Computed values

Task: estimate the DFT (PBE) result for SrAl2NbO6 in R32.
Answer: atomic volume 11 Å^3/atom

Q: What does DFT (PBEsol) give for orthorhombic ordered Sn0.75Si0.25O2 in Immm?
A: The K_0 is 205 GPa.

Q: What does DFT (PBE) give for orthorhombic hafnium titanium silicide HfTi2Si3 in Cmmm (at 12 GPa) (remark: doubtful)?
A: The density of electronic states g(E) within roughly 0.2 eV on either side of the Fermi level is 0.455 states/eV per atom.

Task: estimate the PET-MAD-S 1.6 (machine-learned potential) result for rhombohedral magnesium thallium arsenide MgTl2As2 in R-3m.
Answer: minimum optical phonon frequency ω_min at the Γ point (imaginary modes negative) 44.07 cm^-1

Task: estimate the RPBE result for AgTl in P4/mmm (remark: doubtful).
Answer: mean magnitude of the group velocity on the Fermi surface 10.58 10⁵ m/s

Task: estimate the DFT (r2SCAN) result for tetragonal ordered Ta0.5Nb0.5Ir in P4/mmm (under biaxial strain of +1.6% in the (001) plane, other dimensions fixed).
Answer: density of electronic states g(E) within roughly 0.2 eV on either side of the Fermi level 0.795 states/eV per atom, energy relative to the unstrained structure 15.00 meV/atom and ⟨σ_∥⟩ (tension positive) 9.479 GPa

Task: estimate the DFT (PBEsol) result for α-V2O5 in Pmmn.
Answer: hole eff. mass (directional harmonic avg.) 2.502 m_e

Task: estimate the MACE-MPA-0 (machine-learned potential) result for rhombohedral indium gallium aluminum oxide InGaAl2O6 in R3 (-1.2% isotropic strain within the (0001) plane).
Answer: atomic volume 10 Å^3/atom

Task: estimate the vdW-DF-C09 result for orthorhombic intermetallic Mn3Ni3Sn2 in Amm2 (+1.2% isotropic strain within the (001) plane).
Answer: magnetic moment 0.9 μ_B/atom
As measured, unstrained Ni1.5Mn1.5Sn (alloy, Fm-3m) has a saturation moment per atom of 1 μB (3 K, SQUID M(H) extrapolated from 7 T to zero field).

Task: estimate the PET-MAD-S 1.6 (machine-learned potential) result for tetragonal zirconium copper silicide ZrCuSi2 in P4/nmm.
Answer: atomic volume 15 Å^3/atom

Task: estimate the PW91 result for orthorhombic potassium copper chromium sulfide K4CuCrS4 in I222 (under biaxial strain of +2% in the (001) plane, other dimensions fixed).
Answer: magnetic moment 0.3 μ_B/atom

Q: What does HSE06@PBE give for tetragonal yttrium tantalum oxide YTaO4 in P-4m2?
A: The calculated band gap is 4.4 eV.
As measured, YTaO4 (phase not stated) has an optical gap of 5.0 eV (luminescence excitation spectrum).

Q: What does DFT (PBE) give for orthorhombic ordered Sn0.5Ge0.5O2 in Cmmm (remark: doubtful: the gap is so narrow that the bands may be crossed or inverted)?
A: The calculated direct band gap is 0.032 eV.

Task: estimate the MACE-MPA-0 (machine-learned potential) result for tetragonal intermetallic MnCoNi6 in P4/mmm (uniaxial strain ∥ [001]: +2%).
Answer: energy relative to the unstrained structure 2.689 meV/atom and uniaxial tensile stress (negative in compression) 3.969 GPa

Task: estimate the DFT (PBEsol) result for tetragonal bismuth scandium aluminum oxide BiScAl2O6 in I-42m (at 4 GPa).
Answer: atomic volume 10 Å^3/atom

Q: What does PBE+SOC give for a two-dimensional structure of ordered SnS0.5Se1.5 (remark: doubtful)?
A: The IP is 6.0 eV.